Computed values

Experimentally, MgSiO3 (enstatite, Pbca) has a band gap of 8.8 eV (300 K, normal-incidence specular reflectance). According to HSE06@PBE, clinoenstatite (MgSiO$_{3}$) (P2$_{1}$/c, monoclinic) has a calculated bandgap of 6.50 eV.
At the GW (G0W0 from PBE) level, trigonal Ga$_{2}$AlAs$_{3}$ (P3m1, trigonal) (ε_[11$\bar{2}$0] = +2%, uniaxial) shows a calculated bandgap of 1.01 eV.
According to PBE, hexagonal LaFe$_{3}$Sn$_{2}$ (P6/mmm, hexagonal) (+1.6% (0001) biaxial strain) has a calculated bandgap of 0.00 eV.
At the PBEsol level, cubic Ag$_{2}$CoBi (Fm$\bar{3}$m, cubic) (lattice fixed to that of Ag$_{2}$CoSn) shows a calculated bandgap of 0.00 eV.
According to HSE06@PBE, trigonal ordered InAg$_{2}$Cl$_{2.5}$Br$_{0.5}$ (P3m1, trigonal) has a calculated bandgap of 2.90 eV.
According to HSE06@PBE, rhombohedral K$_{4}$HgP$_{2}$ (R$\bar{3}$m, rhombohedral) has a calculated bandgap of 1.65 eV.
According to HSE06@PBE, orthorhombic CaBr$_{2}$ (Pnnm, orthorhombic) (lattice fixed to that of CaCl$_{2}$) has a calculated bandgap of 5.73 eV.
According to r2SCAN, HfTiOs2As2 (Amm2) (+1% biaxial strain in the (100) plane) has a calculated bandgap of 0.00 eV.
At the HSE06@PBE level, cubic ordered NaTa$_{0.5}$Nb$_{0.5}$O$_{3}$ (Fm$\bar{3}$m, cubic) (under an applied pressure of 2.5 GPa) shows a calculated bandgap of 3.87 eV.
According to LDA, B2NP (Cm) (+2.4% uniaxial strain along [001]) has a calculated bandgap of 0.00 eV.
At the LDA (VWN) level, rhombohedral ordered InP$_{0.5}$Sb$_{0.5}$ (R3m, rhombohedral) shows a calculated bandgap of 0.00 eV.
Measurements on LiZnPS4 (I-4) at ambient pressure find a band gap of 3.38 eV (powder, optical gap). According to HSE06@PBE, tetragonal LiZnPS$_{4}$ (I$\bar{4}$, tetragonal) (under an applied pressure of 1 GPa) has a calculated bandgap of 3.76 eV.
According to GW (G0W0 from PBE), hexagonal ordered AlSe$_{0.5}$S$_{0.5}$ (P$\bar{6}$m2, hexagonal) (-0.75% (0001) biaxial strain) has a calculated bandgap of 2.16 eV.
At the PBE level, hexagonal ordered FeS$_{0.5}$Te$_{0.5}$ (P$\bar{6}$m2, hexagonal) shows a calculated bandgap of 0.00 eV.
At the HSE06 level, rhombohedral ordered In$_{0.75}$Ga$_{0.25}$Sb$_{0.25}$P$_{0.75}$ (R3m, rhombohedral) (-0.5% (0001) biaxial strain) shows a calculated bandgap of 0.86 eV.
According to LAK, cubic W$_{7}$Co (Im$\bar{3}$m, cubic) has a calculated bandgap of 0.00 eV.
According to HSEsol, orthorhombic Pb$_{3}$ZrTi$_{2}$O$_{9}$ (Cmm2, orthorhombic) (shear strain of +6.75% between the [010] and [100] directions) has a calculated bandgap of 3.51 eV.
According to LDA, rhombohedral LiCuH$_{2}$ (R$\bar{3}$m, rhombohedral) (initial structure: C2/m) has a calculated bandgap of 0.56 eV.
In the lab, PbSnO3 (Fd-3m) shows a band gap of 2.8 eV (powder, UV-vis diffuse reflectance). At the GW (G0W0 from PBEsol) level, tetragonal PbSnO$_{3}$ (P4mm, tetragonal) shows a calculated bandgap of 2.54 eV.
At the HSE06@PBE level, monoclinic GaB$_{2}$N$_{2}$P (Cm, monoclinic) (under an applied pressure of 15 GPa) shows a calculated bandgap of 1.58 eV.
At the GW (G0W0 from PBEsol) level, rhombohedral InBPSb (R3m, rhombohedral) shows a calculated bandgap of 0.99 eV.
When unstrained PbTe (rock salt, Fm-3m) is measured, the band gap is 0.19 eV (4 K, earlier experiment). According to PBE0@PBE, rock-salt PbTe (ε$_{biax}$ = -1.5% in the (110) plane, all other strains zero) has a calculated bandgap of 1.50 eV.
According to r2SCAN, Al5B2N7 (R3m) (on the lattice of Ga5B2N7) has a calculated bandgap of 3.45 eV.
According to HSE06, a sheet of HfSSe has a calculated bandgap of 1.43 eV.
According to PBE0@PBE, tetragonal ordered Sn$_{0.5}$Si$_{0.5}$O$_{2}$ (I4$_{1}$/a, tetragonal) has a calculated bandgap of 4.20 eV.
According to PBEsol, tetragonal CrCoAs (P4/nmm, tetragonal) (+4.5% (001) biaxial strain) has a calculated bandgap of 0.00 eV.
At the RPBE level, rhombohedral MgZnNI (R3m, rhombohedral) shows a calculated bandgap of 0.00 eV.
According to HSE06@PBE, tetragonal ordered Cs$_{0.5}$K$_{0.5}$SnCl$_{3}$ (P4/mmm, tetragonal) has a calculated bandgap of 1.04 eV.
At the B3LYP level, rhombohedral ordered CdSe$_{0.5}$Te$_{0.5}$ (R3m, rhombohedral) shows a calculated bandgap of 1.23 eV.
According to LDA, trigonal InGaAlP$_{3}$ (P3m1, trigonal) has a calculated bandgap of 1.07 eV.
According to r2SCAN, trigonal MgZn$_{2}$S$_{3}$ (P3m1, trigonal) has a calculated bandgap of 2.92 eV.
Experimentally, SnSSe (alloy, P-3m1) has a band gap of 1.59 eV (nanostructure, diffuse reflectance). At the B3PW91 level, hexagonal SnSSe (P6$_{3}$mc, hexagonal) (ε$_{biax}$ = +1.6% in the (0001) plane, all other strains zero) shows a calculated bandgap of 1.61 eV.